Calculated properties

We ran B1WC on AgBC4N4 (P-43m) (pressure: 1.5 GPa) and found that its V/N is 18.0 Å³/atom.
We ran LDA on Ag2HfTeO6 (Fm-3m) (remark: doubtful: it includes the strain energy of another functional's geometry) and found that its formation energy is -1.66 eV atom⁻¹.
We ran TASK on NaAgZnSnS4 (I-4) (biaxially strained by +3% in the (100) plane, cell otherwise fixed) and found that its theoretical bandgap is 2.03 eV.
When ferroelectric LiTaO3 (R3c) (+1% uniaxial strain along [1-100]) is calculated with HSE06, the electron effective mass m* is 0.96 m_0.
When PdAuAg2Sn6 (P2) is calculated with r2SCAN, the unit-cell parameter a is 5.960 Å, the unit cell dimension b is 6.528 Å, the lattice parameter c is 6.639 Å, the ρ is 8.720 g/cm^3, the average nearest-neighbor distance is 2.776 Å and the lattice angle β of the conventional cell is 114.8 deg.
When Pb3Be3S2Se4 (Cm) is calculated with r2SCAN, the mean Be-site bond distance (CN = 4) is 2.279 Å.
When Mg2HgZnSe4 (R3m) is calculated with PET-OMat-S (machine-learned potential), the formation energy is -0.83 eV atom⁻¹.
We ran LDA on MnRhP (P-62m) and found that its magnetic moment per atom is 1.03 μB per atom. When it is measured, the saturation moment per atom is 1 μB (4.2 K, magnetization).
We ran PBEsol on GdBi2O4Cl (P4/mmm) (biaxially strained by -3% in the (001) plane, cell otherwise fixed) (remark: without LO-TO splitting) and found that its highest-frequency Γ mode without LO–TO splitting is 558 cm-1.
We ran PBEsol on MgLa2ZrO6 (R-3) (+1.5% biaxial strain in the (0001) plane) and found that its photon energy at which the absorption coefficient reaches 10 μm⁻¹ is 4.594 eV, its power reflection coefficient at 589 nm is 15.84 %, its index of refraction at 589 nm is 2.322, its optical extinction coefficient at a wavelength of 589 nm is 0.000, its index of refraction at 193 nm is 2.515 and its optical extinction coefficient at a wavelength of 193 nm is 1.064.
We ran LDA (VWN) on MnPd2In (Fm-3m) (+3% biaxial strain in the (001) plane, other dimensions held) and found that its DOS near EF (about ±0.2 eV) is 0.516 states/eV per atom, its average vF is 6.592 10⁵ m/s, its DOS spin polarization near EF is -24.13 % and its maximum site-projected spin moment is 3.925 μB. Measurements on unstrained MnPd2In (Fm-3m) find an ordered moment of 4.3 μB (powder, for Mn, neutron diffraction).
When Nb5Se4 (I4/m) (-1.5% [100] uniaxial strain) is calculated with PBEsol, the V/N is 18.3 Å³/atom.
We ran PET-OMAD-S (machine-learned potential) on Ag6Ge2O7 (P21) (-1% [001] uniaxial strain) and found that its V/N is 14.2 Å³/atom. When unstrained Ag6Ge2O7 (P21) is measured, the volume is 14.50 Å³/atom (diffraction).
When Co2O (Pnnm) is calculated with HSE06, the V/N is 10.9 Å³/atom.
When Na2Li2CaBi2 (R-3m) is calculated with r2SCAN, the elastic constant C13 is 15.04 GPa, the elastic constant C33 is 40.39 GPa, the elastic constant C44 is 18.35 GPa, the ν (Hill average) is 0.203, the polycrystalline longitudinal elastic wave velocity vl is 3.386 km/s and the speed of sound (shear waves, polycrystal) is 2.066 km/s.
We ran HISS on COSe (R3m) (pressure: 2 GPa) and found that its electron effective mass m* is 1.13 m_0.